Simulation summary

Crystal; Space group; Case; observed; Theory; Result
L10 platinum manganese; -; -; ordered moment = 4.3 μB (for Mn, at room temperature); revPBE+D3; spin moment of Mn 3.62 μB
vanadium oxymonochloride; No. 59; -; formation enthalpy = -607 kJ/mol, or -2.097 eV/atom (298.15 K); r²SCAN+D4; energy of formation -2.26 eV/atom
AgCd2GaS4; No. 31; geometry: r2SCAN; band gap = 2.28 eV (single crystal, 297 K, optical absorption edge); G0W0@r²SCAN; calculated band gap 2.48 eV
KTA (KTA); -; -; -; r²SCAN; cohesive energy 5.18 eV per atom